The (10-10) surface of Mg3Sc3Pd2Au (space group P-62m) (6.2 Å film) was studied in HSE12, where its theoretical band gap equals 0.0 eV. Within r²SCAN, ordered Zr1.5Ti1.5Ir (space group #155) is found to have a theoretical band gap of 0.0 eV. Within r²SCAN, the (110) face of WRhPt (space group #107) (7.8-Å-thick slab) is found to have a theoretical band gap of 0.0 eV. WTiO4 (space group #4) was studied in r²SCAN (remark: doubtful: the gap is so narrow that the bands may be crossed or inverted), where its theoretical band gap equals 0.1 eV. The (11-20) face of TbAl2Ge2 (space group #164) (8.4-Å-thick slab) was studied in PBEsol, where its theoretical band gap equals 0.0 eV. Cu2GeS3 (space group #43) was studied in HSE06, where its theoretical band gap equals 1.1 eV. When Cu2GeS3 (Cc) is measured, the band gap is 1.59 eV (exciton photoluminescence). Within r²SCAN, InGa3N3As (space group #8) is found to have a theoretical band gap of 0.0 eV. Within rev-vdW-DF2, a 2D form of Sb6SeTe8 (space group #12) (1 ML) is found to have a theoretical band gap of 0.6 eV. The (101) face of CrRu5Si4 (space group #123) (8.5-Å-thick slab) was studied in PBEsol+DMFT (remark: not the ground state), where its theoretical band gap equals 0.0 eV. Within HISS+SOC, rhombohedral SrUO4 is found to have a theoretical band gap of 4.1 eV. Rb5TlCl2Br4 (space group #8) was studied in HSE06, where its theoretical band gap equals 4.9 eV. Within BLYP, Sc2Ir3Zn (space group #164) is found to have a theoretical band gap of 0.0 eV. The (11-20) face of LaPbSbO6 (space group #149) (5.5-Å-thick slab) was studied in r²SCAN, where its theoretical band gap equals 2.0 eV. Within HSE06, the (100) face of Sr2CuO2ClI (space group #107) (5.9-Å-thick slab) is found to have a theoretical band gap of 0.0 eV. The (10-10) face of SrZn2 (space group #194) (10.0-Å-thick slab) was studied in r2SCAN+D3(BJ), where its theoretical band gap equals 0.0 eV. The (001) face of Zr3Sn (space group #63) (7.7-Å-thick slab) was studied in HSE06, where its theoretical band gap equals 0.0 eV. Experimentally, bulk Zr3Sn (A15, Pm-3n) has a band gap of 0 eV (a metal, no gap).